DFT results

1. Y3IrNi2Al3 [P-62m]: PET-OMat-S (machine-learned potential) G_Hill 23.33 GPa, polycrystalline Young's modulus (Hill) 64.70 GPa, c11 126.8 GPa, c12 67.80 GPa, c13 91.69 GPa, c33 100.3 GPa
2. Rb₃AuBr₂ [Immm]: MACE-MPA-0 (machine-learned potential) cell volume per atom 42.3 Å³ per atom
3. Cs2MoOBr5 [I4mm], -1.5% biaxial strain in the (001) plane: HSE06 net spin moment 0.11 Bohr magnetons per atom
4. cubic perovskite RbMgCl₃, (110) plane strained biaxially by +0.5%: r2SCAN cell volume per atom 25.3 Å³ per atom; vs experiment: unstrained RbMgCl3 (P63/mmc): volume = 25.54 Å³/atom (diffraction)